crystal  space group  case  method  remark  result  lab value
AgNi2MgSc3  P4/nmm  H interstitial (H_i)  DFT-r2SCAN  -  binding energy of an extra hydrogen atom to the host lattice 1.01 eV; volume occupied by a single inserted H atom -0.5 Å³; change in total magnetization of the cell upon insertion of one H atom 0.00 μ_B  -
Si: the Si(001) surface with 1 As, 1 P, 1 Si and 2 H added, structure b2ad48  -  -  DFT-r2SCAN  -  ΔE vs. initial structure -1.04 eV  -
GeCl3(N(CC(F)(F)F)CC(F)(F)F) precursor at a temperature of 100 °C  -  -  B3LYP-D3(BJ)  -  energy at the saddle point on the oxide surface 0.47 eV; reaction energy ΔE on oxide -0.42 eV  -
BaCa4Te5  I4/m  -  r²SCAN+rVV10  -  formation energy -1.93 eV atom⁻¹  -
Na2RaSrAs2  P4/nmm  -  r²SCAN+rVV10  -  net magnetization 0.00 μB per atom  -
Rh5Ce4Ba  Cmcm  -  DFT-PBE  -  net magnetization 0.00 μB per atom  -
Cu15La16NaO16S16  I-42m  -  DFT-HSE06  -  formation energy -2.23 eV atom⁻¹  -
LuLaSe3  Cmcm  (011)-oriented surface  r²SCAN+rVV10  -  surface energy σ 0.71 J m-2  -
MnNdSbO  P4/nmm  -  DFT-r2SCAN  -  flatness of the Wulff polyhedron 1; weighted surface energy of the Wulff shape 0.89 J m-2; ΔE_f (5 nm particle) -1.766 eV atom⁻¹  -
CeAs  Fm-3m  -  DFT-PBE  -  maximum on-site magnetic moment 0.68 μ_B; saturation magnetisation μ_0M_s 0.16 T; unsigned degree of spin polarisation at E_F 77 %; magnetic energy difference ΔE = E_other − E_FM (lowest-energy other order) 16 meV per magnetic atom  ordered moment = 0.8 μB (for Ce)
platinum on rhodium (111) at 150 °C under an applied strain of +2%  -  -  Ours   (PBE)  -  ε_d − E_F -2.51 eV; E_exch with layer 2 (minimum) 0.30 eV; M-CO stretch of top-site CO 483 1/cm; desorption temperature (T_d) 404 K; CO surface coverage 0.48 ML  -
WSe2, doped with 10^18 cm⁻³ Ta and 10^19.1 cm⁻³ F, grown at 600 °C with anion share 0.7  -  -  VASP (PBEsol with hybrid band edges)  -  log10 of the hole concentration in cm⁻³ 18.42; supersaturation (μ − μ_sat) 1.32 eV  -
Zn3S2F2  I-4m2  -  DFT-HSE06  -  calculated E_g 3.63 eV  -
alpha-thorium orthosilicate  -  -  DFT-r2SCAN  -  self-trapped hole (STH) binding energy 0.42 eV; depth of the hole polaron level 1.63 eV  -
Ge, doped with 10^19.8 cm⁻³ Ga, grown at 840 °C  -  -  VASP (PBEsol with hybrid band edges)  in holes, at the solubility limit  log₁₀ of the upper limit on doping in cm⁻³ 20.62  -
TaWSi4  P6222  compare: mixture  DFT (LDA)  -  V_LDA 13.55 Å³ per atom; energy of formation ΔE_f (DFT-LDA) -0.471 eV atom⁻¹  -
SnSe:Na ([Na] = 10^16.3 cm⁻³, growth temperature 400 °C, anion share 1)  -  -  VASP (PBEsol with hybrid band edges)  -  log10 of the hole concentration in cm⁻³ 18.57; acceptor depth 0.00163 eV; supersaturation (μ − μ_sat) -0.635 eV  -
NaCuSe  P63/mmc  -  DFT-HSE06  -  calculated E_g 1.15 eV  -
Dy4Te3S4  C2/m  -  DFT-r2SCAN  4f moments left out  net magnetization 0.00 μB per atom  -
CeSrN2  R-3m  -  DFT-r2SCAN  -  weighted surface energy of the Wulff shape 0.69 J m-2; percentage of total facet area from the dominant form in the equilibrium morphology 100 %; flatness of the Wulff polyhedron 1; elongation of the equilibrium crystal shape 1.01; Wulff shape sphericity Ψ 0.81; ΔE_f (5 nm particle) -1.289 eV atom⁻¹  -
Mo2SbSe2  P2_1/m  -  DFT-r2SCAN  -  average volume per atom 20.3 Å³ per atom  -
AuPtNb  P4mm  -  DFT-r2SCAN  -  net magnetization 0.00 μB per atom  -
HgTe  P3221  -  r²SCAN+D4  -  net magnetization 0.00 μB per atom  -
TiCoGa4Ge  P4/mmm  -  BEEF-vdW  -  net magnetization 0.00 μB per atom  -